Calculated properties

At the BEEF-vdW level, Ba2CoAgN in P4/mmm, #123 shows a calculated Eg of 0.00 eV.

At the HSE03 level, Cd5S4Se in I4/m shows a calculated Eg of 0.79 eV.

According to HSE06+D3(BJ), C2N2O6S2 in C2/c, #15 has a calculated Eg of 5.38 eV.

At the HSE level, CuMn2O4 (copper manganite) in Fd-3m, #227 (up-up-down-down spin configuration) shows a calculated Eg of 0.00 eV.

At the HSEsol level, Nb3Mn5Co3Ga in P3m1 shows a calculated Eg of 0.00 eV.

At the rev-vdW-DF2 level, MoPt2Se5Te in Cm, #8 (-0.75% uniaxial strain parallel to [010]) shows a calculated Eg of 0.00 eV.

At the MVS level, CdAuF5 in P-1, #2 (same cell size and shape as CaAuF5) shows a calculated Eg of 2.74 eV.

At the DD-r2SCANH level, Rb2SiSb2 in Ibam, #72 (biaxially strained by -0.5% in the (010) plane) shows a calculated Eg of 1.54 eV.

According to LDA, Pd3IrTe6 in Cm, #8 has a calculated Eg of 0.00 eV.

At the TM level, Sn2Te in P63/mmc (remark: doubtful: it relaxed to a cell whose proportions differ from the given one's by over 8%) shows a calculated Eg of 0.00 eV.

As measured, unstrained InTe (I4/mcm) has a band gap of 0.22 eV (polycrystal, optical absorption). At the AM05 level, InTe in Fm-3m (-1.2% uniaxial strain along [111]) shows a calculated Eg of 0.00 eV.

At the HSE level, AgSc2CSn in P4/mmm, #123 (same cell size and shape as MgSc2CSn) shows a calculated Eg of 0.00 eV.

According to RS-DDH, AlSe (aluminium monoselenide) in P63mc, #186 has a calculated Eg of 2.09 eV.

At the HSE level, CdSc2CSn in P4/mmm, #123 shows a calculated Eg of 0.00 eV.

At the HSE level, Pb7SnS8 in Fm-3m shows a calculated Eg of 0.41 eV.

According to vdW-DF2, CdScBi in P4/nmm, #129 has a calculated Eg of 0.00 eV.